Experimentally, SnSe2 (P-3m1) has a smallest direct gap of 1.97 eV (CdI2 type, single crystal, 77 K, allowed direct transitions, optical absorption edge). Calculations on 1T-SnSe2 (P-3m1) with DFT-LDA yield a computed lowest direct band-gap energy E_dir of 0.666 eV. With HSE06@PBE, we obtain for a (100)-oriented slab of magnesium fluoride (MgF2) (thickness ≈ 9 Å, H substituted for the outermost F) a computed lowest direct band-gap energy E_dir of 6.397 eV. Calculations on a free-standing 2D crystal of ordered Zr0.5Ti0.5SSe (Pm) (1-layer) with r²SCAN yield a computed lowest direct band-gap energy E_dir of 0.239 eV. Calculations on ordered Hf0.75Ti0.25O2 (001) (Immm) (thickness t = 10.0 Å) with DFT-LDA yield a computed lowest direct band-gap energy E_dir of 1.702 eV. With HSE06+D3(BJ), we obtain for B2AlAsSb2 (11-20) (P3m1) (thickness t = 3.8 Å) a computed lowest direct band-gap energy E_dir of 1.937 eV. Experiment gives GaP0.5As0.5 (alloy, F-43m) a smallest direct gap of 2.04 eV (polycrystal, 1e+17 carriers per cm³, 300 K, electroreflectance). With DFT-LDA, we obtain for the (11-20) surface of Ga2PAs (P3m1) (7.8 Å film) a computed lowest direct band-gap energy E_dir of 1.755 eV. Measurements on bulk Rb2PtI6 (Fm-3m) find an optical gap of 1.33 eV (powder). Calculations on cubic Rb2PtI6 (111) (thickness t = 12.9 Å) with HSE06@PBE yield a computed lowest direct band-gap energy E_dir of 1.441 eV. With DFT-LDA, we obtain for ordered MgS0.25Se0.75 (11-20) (P-6m2) (thickness t = 6.7 Å) a computed lowest direct band-gap energy E_dir of 2.153 eV.